Simulation summary

Formula & Space group & System & Method & Result & experiment \\
\hline
LuSbO$_{4}$ & C2/c, No. 15 & - & revPBE0+SOC & atomic volume 12 Å3/atom & - \\
HgF$_{2}$ & Pnma, No. 62 & +3% uniaxial strain along [100] & PET-OMAD-S+D3(BJ) (machine-learned potential) & atomic volume 13 Å3/atom & unstrained HgF2 (Fm-3m): volume = 14.17 Å³/atom (diffraction) \\
AgCu$_{2}$SbS$_{4}$ & I-42m, No. 121 & - & DFT (PBEsol) & compression modulus 75 GPa & - \\
MgYGaGe$_{2}$ & P3m1, No. 156 & - & r2SCAN meta-GGA & E$_{f}$ -0.6 eV per atom & - \\